| Crystal | Space group | System | Theory | Remark | Result | measured |
|---|---|---|---|---|---|---|
| Sn2STe | P4/mmm | - | optB88-vdW | - | volume 30.6 Å³ per atom | - |
| InCr2FeO4I4 | - | sheet | r²SCAN+rVV10 | not the ground state | largest spin moment on one atom 3.792 μB | - |
| TaP | P-6m2, no. 187 | -2.25% biaxial strain in the (11-20) plane | LDA (VWN) | - | calculated band gap 0.00 eV | unstrained TaP (I41md): band gap = 0 eV (metallic, no gap) |
| Rh | Fm-3m, no. 225 | - | PW91 | - | density of states within about 0.2 eV of the Fermi level 1.366 states/eV per atom; mean Fermi velocity 5.872 10⁵ m/s | - |
| SnSi7 | P-43m, no. 215 | - | PET-MAD-S 1.6 (machine-learned potential) | - | volume 21.8 Å³ per atom | - |
| Mo2WS6 | Cm, no. 8 | -0.75% uniaxial strain along [010] | HSE06@PBE | - | calculated smallest direct gap 1.816 eV | - |
| Sn3TiS5Se3 | P3m1, no. 156 | +1.2% uniaxial strain along [1-100] | PBE+D3(BJ) | - | volume 22.8 Å³ per atom | - |
| MoTi | R-3m, no. 166 | - | MACE-MPA-0 (machine-learned potential) | - | volume 16.1 Å³ per atom | - |
| NiAs-type BiPt | P63/mmc, no. 194 | at 4.5 GPa | RPBE | - | calculated band gap 0.00 eV | BiPt (B8_1, P63/mmc) at ambient pressure: band gap = 0 eV (a metal, no gap) |
| AlAuC2O6 | R-3, no. 148 | - | MACE-MPA-0 (machine-learned potential) | doubtful: it relaxed to a cell whose proportions differ from the given one's by over 8% | elastic constant C11 196.6 GPa; elastic constant C12 87.21 GPa; elastic constant C13 72.17 GPa; elastic constant C33 82.78 GPa; elastic constant C44 -8.32 GPa | - |
| TiZr3Hf2N6 | P3m1, no. 156 | -2.4% biaxial strain in the (0001) plane | PET-OMAD-S (machine-learned potential) | - | energy relative to the unstrained cell 15.85 meV/atom; mean in-plane stress, positive in tension -9.893 GPa | - |
| wurtzite InAs | P63mc | +3% biaxial strain in the (0001) plane, other dimensions held | GFN1-xTB (tight binding) | - | energy relative to the unstrained cell 17.36 meV/atom; mean in-plane stress, positive in tension 3.086 GPa | - |